Task: estimate the DFT (PBE) result for Fe2 O13 Ta2 Zr3 in Cm, #8.
Answer: atomic volume 13.7 A^3/atom

Q: What does r2SCAN+rVV10 give for Bi4 O8 S4 Th3 in I4/mmm, #139?
A: The atomic volume is 18.4 A^3/atom.

Task: estimate the r2SCAN+rVV10 result for RbF·2H2O in P4mm, #99.
Answer: atomic volume 10.8 A^3/atom

Task: estimate the r2SCAN meta-GGA result for As2 F7 Rb1 in C2/c, #15.
Answer: atomic volume 16.7 A^3/atom

Task: estimate the r2SCAN meta-GGA result for Cd1 Li2 Mg1 in F-43m, #216.
Answer: atomic volume 19.2 A^3/atom

Q: What does vdW-DF-cx give for As1 P2 Sb1 Se6 in P1, #1 (no spin)?
A: The atomic volume is 24.8 A^3/atom.

Task: estimate the r2SCAN meta-GGA result for BaCoS2 in Cmcm.
Answer: atomic volume 23.8 A^3/atom
Experimentally, BaCoS2 (Cmme) has a volume of 23.35 Å³/atom (295 K, diffraction).

Q: What does r2SCAN meta-GGA give for Co3 Fe3 Si2 in R3m, #160?
A: The atomic volume is 10.8 A^3/atom.